First-principles data

zinc-blende ZnS [F-43m], -1% uniaxial strain along [111] | PET-MAD-S 1.6 (machine-learned potential) | min. optical phonon freq. at Γ (imag. as negative) 278.0 cm⁻¹
TaW2 [Fmmm], +2.4% biaxial strain in the (001) plane | PW91 | density of electronic states g(E) within roughly 0.2 eV on either side of the Fermi level 0.482 states/eV per atom | Fermi velocity averaged over the Fermi surface 7.178 10⁵ m/s
CdZnSeTe [R3m, No. 160], -1.6% biaxial strain in the (0001) plane | HSE06@PBE | theoretical minimum direct band gap 1.375 eV
PtNi3Ge4 [Pmc2_1, No. 26] | SevenNet-0 (machine-learned potential) | cell volume per atom 14.4 Å^3/atom
In2AsSb [P3m1, No. 156], +3% biaxial strain in the (0001) plane, other dimensions held | hybrid DFT (HSE06) | theoretical band gap 0.00 eV [measured: InAs0.50Sb0.50 (alloy, zinc blende, F-43m): band gap = 0.11 eV (film, 5 K, magneto-infrared transmission)]
LaBiSc2O6 [I-42m] | SevenNet-l3i5 (machine-learned potential) | cell volume per atom 13.4 Å^3/atom
MnP-type VAs [Pnma], +1% biaxial strain in the (010) plane | MACE-MPA-0 (machine-learned potential) | cell volume per atom 15.4 Å^3/atom
TaNbN2 [Pmm2, No. 25], at 10 GPa | revPBE | cell volume per atom 10.7 Å^3/atom
CoPt2Ni2Si4 [P3m1, No. 156], -1% uniaxial strain along [0001] | DFT (LDA) | cell volume per atom 13.4 Å^3/atom
GaInAsSb [R3m] | DFT (LDA) | formation energy from the elements -0.19 eV per atom
BiMnO2S [P4mm, No. 99] | MACE-MPA-0 (machine-learned potential) (remark: doubtful: it relaxed to a cell whose proportions differ from the given one's by over 8%) | min. optical phonon freq. at Γ (imag. as negative) 77.61 cm⁻¹
Ge2V2Te5 [P-3m1], P-3m1 order with 43% unlike pairs | HSEsol | theoretical band gap 0.00 eV